{"formula": "La4Te3S4", "sg": "C2/m", "xc": "r2SCAN+rVV10", "shear modulus [GPa]": 19.3, "Young's modulus [GPa]": 51.1, "Poisson ratio": 0.33, "density [g/cm³]": 5.02, "hydrostatic bulk modulus [GPa]": 48.7, "universal anisotropy index": 0.94}
{"formula": "SnGaF5", "sg": "Immm", "xc": "r²SCAN", "shear modulus [GPa]": 21.3, "Young's modulus [GPa]": 58.7, "Poisson ratio": 0.38, "density [g/cm³]": 4.28, "hydrostatic bulk modulus [GPa]": 76.7, "universal anisotropy index": 13}
{"formula": "FeCu3La2Sr2O10", "sg": "Pbam", "xc": "r2SCAN+U", "shear modulus [GPa]": 68.8, "Young's modulus [GPa]": 178, "Poisson ratio": 0.30, "density [g/cm³]": 6.35, "hydrostatic bulk modulus [GPa]": 144, "universal anisotropy index": 0.48}
{"formula": "CuNi5", "sg": "P-6m2", "xc": "r²SCAN", "shear modulus [GPa]": 82.7, "Young's modulus [GPa]": 218, "Poisson ratio": 0.32, "density [g/cm³]": 9.23, "hydrostatic bulk modulus [GPa]": 202, "universal anisotropy index": 0.44}
{"formula": "Fe4OF6", "sg": "C2/c", "xc": "r2SCAN+U", "shear modulus [GPa]": 37.7, "Young's modulus [GPa]": 102, "Poisson ratio": 0.35, "density [g/cm³]": 4.62, "hydrostatic bulk modulus [GPa]": 116, "universal anisotropy index": 0.37}
{"formula": "Co2La5Ge", "sg": "I4/mcm", "xc": "r²SCAN", "shear modulus [GPa]": 11.7, "Young's modulus [GPa]": 32.5, "Poisson ratio": 0.38, "density [g/cm³]": 6.93, "hydrostatic bulk modulus [GPa]": 46.0, "universal anisotropy index": 0.71}
{"formula": "Sr7Zr(BO3)6", "sg": "R-3", "xc": "r²SCAN", "shear modulus [GPa]": 38.2, "Young's modulus [GPa]": 88.8, "Poisson ratio": 0.16, "density [g/cm³]": 4.11, "hydrostatic bulk modulus [GPa]": 43.7, "universal anisotropy index": 0.28}
{"formula": "TaSc5N6", "sg": "C2/m", "xc": "r²SCAN", "shear modulus [GPa]": 182, "Young's modulus [GPa]": 435, "Poisson ratio": 0.19, "density [g/cm³]": 6.10, "hydrostatic bulk modulus [GPa]": 235, "universal anisotropy index": 0.00}
{"formula": "ordered Mg2PtIn0.5Al0.5", "sg": "P-6m2", "xc": "r²SCAN", "shear modulus [GPa]": 43.8, "Young's modulus [GPa]": 114, "Poisson ratio": 0.30, "density [g/cm³]": 6.98, "hydrostatic bulk modulus [GPa]": 91.2, "universal anisotropy index": 0.20}
{"formula": "Ti5Mn4Pt", "sg": "P4/mmm", "xc": "r²SCAN", "shear modulus [GPa]": 75.9, "Young's modulus [GPa]": 190, "Poisson ratio": 0.25, "density [g/cm³]": 7.82, "hydrostatic bulk modulus [GPa]": 127, "universal anisotropy index": 0.17}
{"formula": "Co4CaB4", "sg": "P4_2/n", "xc": "r²SCAN", "shear modulus [GPa]": 130, "Young's modulus [GPa]": 322, "Poisson ratio": 0.24, "density [g/cm³]": 5.88, "hydrostatic bulk modulus [GPa]": 205, "universal anisotropy index": 0.28}
{"formula": "Bi3Ca10Sb3", "sg": "P-62m", "xc": "r2SCAN+rVV10", "shear modulus [GPa]": 27.5, "Young's modulus [GPa]": 66.8, "Poisson ratio": 0.21, "density [g/cm³]": 4.63, "hydrostatic bulk modulus [GPa]": 37.0, "universal anisotropy index": 0.45}
{"formula": "Al3MnLa", "sg": "Pm-3m", "xc": "r²SCAN", "shear modulus [GPa]": 53.0, "Young's modulus [GPa]": 126, "Poisson ratio": 0.19, "density [g/cm³]": 4.51, "hydrostatic bulk modulus [GPa]": 66.7, "universal anisotropy index": 1.8}
{"formula": "Sn2Gd", "sg": "Cmcm", "xc": "r²SCAN", "shear modulus [GPa]": 40.3, "Young's modulus [GPa]": 99.0, "Poisson ratio": 0.23, "density [g/cm³]": 8.15, "hydrostatic bulk modulus [GPa]": 59.0, "universal anisotropy index": 0.66}
{"formula": "IrFeMn6", "sg": "P4/mmm", "xc": "r²SCAN", "shear modulus [GPa]": 84.1, "Young's modulus [GPa]": 206, "Poisson ratio": 0.22, "density [g/cm³]": 8.79, "hydrostatic bulk modulus [GPa]": 124, "universal anisotropy index": 1.0}
{"formula": "CuAl", "sg": "Cmcm", "xc": "r²SCAN", "shear modulus [GPa]": 42.8, "Young's modulus [GPa]": 115, "Poisson ratio": 0.35, "density [g/cm³]": 5.65, "hydrostatic bulk modulus [GPa]": 126, "universal anisotropy index": 5.6, "expt.": "CuAl (C2/m): Young's modulus 155 GPa; CuAl (η, C2/m): density 5.31 g/cm³"}
{"formula": "Nb2FeSi2", "sg": "C2/m", "xc": "r²SCAN", "shear modulus [GPa]": 117, "Young's modulus [GPa]": 291, "Poisson ratio": 0.24, "density [g/cm³]": 6.91, "hydrostatic bulk modulus [GPa]": 190, "universal anisotropy index": 0.33}
{"formula": "InAu2Ca2", "sg": "P4/mbm", "xc": "r²SCAN", "shear modulus [GPa]": 19.6, "Young's modulus [GPa]": 52.8, "Poisson ratio": 0.34, "density [g/cm³]": 8.04, "hydrostatic bulk modulus [GPa]": 56.3, "universal anisotropy index": 1.0}
{"formula": "InZr2Sc3", "sg": "Pmc2_1", "xc": "r²SCAN", "shear modulus [GPa]": 39.1, "Young's modulus [GPa]": 99.7, "Poisson ratio": 0.28, "density [g/cm³]": 5.09, "hydrostatic bulk modulus [GPa]": 74.2, "universal anisotropy index": 0.18}
{"formula": "AlZnSr6", "sg": "I4/mmm", "xc": "r²SCAN", "shear modulus [GPa]": 12.3, "Young's modulus [GPa]": 30.0, "Poisson ratio": 0.22, "density [g/cm³]": 3.01, "hydrostatic bulk modulus [GPa]": 17.6, "universal anisotropy index": 0.22}
{"formula": "AuNaTe", "sg": "P6_3/mmc", "xc": "r2SCAN+rVV10", "shear modulus [GPa]": 13.4, "Young's modulus [GPa]": 36.0, "Poisson ratio": 0.35, "density [g/cm³]": 7.48, "hydrostatic bulk modulus [GPa]": 27.9, "universal anisotropy index": 3.0}
{"formula": "Ir4MgCa", "sg": "F-43m", "xc": "r²SCAN", "shear modulus [GPa]": 65.5, "Young's modulus [GPa]": 177, "Poisson ratio": 0.35, "density [g/cm³]": 13.5, "hydrostatic bulk modulus [GPa]": 194, "universal anisotropy index": 0.72}
{"formula": "Ga4Au4Ba3", "sg": "Immm", "xc": "r²SCAN", "shear modulus [GPa]": 16.9, "Young's modulus [GPa]": 45.9, "Poisson ratio": 0.36, "density [g/cm³]": 8.64, "hydrostatic bulk modulus [GPa]": 54.5, "universal anisotropy index": 0.26}
{"formula": "BiSn2Ba8", "sg": "C2/m", "xc": "r²SCAN", "shear modulus [GPa]": 9.4, "Young's modulus [GPa]": 23.7, "Poisson ratio": 0.26, "density [g/cm³]": 4.80, "hydrostatic bulk modulus [GPa]": 16.0, "universal anisotropy index": 0.61}